Computed values

DFT-PBEsol predicts that Fr3Cs3H2Br4 [C2/m] has a calculated VBM–CBM gap of 2.69 eV.
optB88-vdW predicts that AgCd2GaSe4 [I-42m, No. 121] (at the lattice parameters of AgCd2InSe4) (remark: doubtful: the gap is so narrow that the bands may be crossed or inverted) has a calculated VBM–CBM gap of 0.11 eV. Measurements on unstrained AgCd2GaSe4 (Pmn21) find a band gap of 1.7 eV (293 K, optical absorption edge).